Formula & Space group & Functional & Calculated band-gap energy [eV] & experiment \\
\hline
Bi$_3$InS$_6$ & P2$_1$/m, #11 & G0W0 with spin-orbit coupling & 1.75 & - \\
double perovskite Ba$_2$CaTeO$_6$ & - & HSEsol & 5.55 & - \\
LiCa$_{24}$Mg$_7$O$_{32}$ & Fmmm, #69 & r2SCAN0 & 0.00 & - \\
MgBe$_2$Te$_3$ & Cmc2$_1$, #36 & HSE06 & 3.16 & - \\
Ag16Cd8RhSi7O32 & P1 & r²SCAN & 0.21 & - \\
Cu2Ga2TeSe3 & C2 & HSE06 & 1.30 & - \\
InAsO3 & Pnma & HSE06 with spin-orbit coupling & 3.33 & - \\
BaCuScS$_3$ & Cmcm, #63 & HSE06 & 1.74 & band gap = 2.06 eV (powder, diffuse reflection spectroscopy) \\
GeAs$_2$Se$_4$ & R$\bar{3}$m, #166 & DD-RSH-CAM with spin-orbit coupling & 0.60 & - \\
Cu$_2$CdGeS$_4$ & Pc, #7 & r2SCAN+rVV10 & 0.83 & Cu2CdGeS4 (orthorhombic wurtzite-like, Pmn21): band gap = 2.05 eV (quoted from earlier experiment) \\
Y16Bi15MnO48 & P1 & HSE06 & 3.32 & - \\
mullite-type Bi$_2$Ga$_4$O$_9$ & - & HSE06 & 4.24 & band gap = 2.75 eV (powder) \\
SrP$_2$ & P2$_1$/c, #14 & HSE06 & 1.45 & band gap = 1.3 eV (UV-vis spectroscopy) \\
Hg$_3$TiO$_2$F$_6$ & R$\bar{3}$m, #166 & HSE06+D3 & 2.61 & - \\
Ag8WSb7S8 & Cm & HSE06 & 0.83 & - \\
Ba2BiInS5 & Cmc21 & HSE06 & 2.33 & band gap = 1.55 eV (UV-vis-NIR optical absorption) \\